Q: What does SCAN+rVV10 give for Fe3Al2B2 [Cmmm]?
A: The magnetic moment per atom is 0.3 μB per atom.

Q: What does rVV10 give for ludlockite PbFe<sub>4</sub>As<sub>10</sub>O<sub>22</sub> (+1% (001) biaxial strain, out-of-plane dimension fixed) (remark: not the ground state)?
A: The magnetic moment per atom is 0.5 μB per atom.

Q: What does SCAN+rVV10 give for PuSn<sub>3</sub> [#221] (remark: not the ground state)?
A: The magnetic moment per atom is 1.4 μB per atom.

Task: estimate the DFT (PBEsol) result for Mo<sub>4</sub>GaTe<sub>4</sub>Se<sub>4</sub> [#216] (under biaxial strain of -0.75% in the (001) plane) (remark: doubtful: the smearing may have much effect on the result).
Answer: magnetic moment per atom 0.1 μB per atom

Task: estimate the r2SCAN meta-GGA result for Cd<sub>2</sub>IrO<sub>4</sub> [#10] (keeping the Mn<sub>2</sub>IrO<sub>4</sub> lattice).
Answer: magnetic moment per atom 0.1 μB per atom

Q: What does PBEsol+U give for Mg<sub>2</sub>MoInO<sub>6</sub> [#146] (under biaxial strain of +1% in the (0001) plane)?
A: The magnetic moment per atom is 0.1 μB per atom.

Q: What does PBEsol+SOC give for D022 VPt<sub>3</sub> [#139] ([001] axis strained uniaxially by -3%)?
A: The magnetic moment per atom is 0.1 μB per atom.
When unstrained VPt3 (I4/mmm) is measured, the saturation moment per atom is 0.025 μB (4.2 K, high-field magnetization to 150 kOe).

Task: estimate the r2SCAN+D3(BJ) result for ReW3S7Te [P3m1].
Answer: magnetic moment per atom 0.0 μB per atom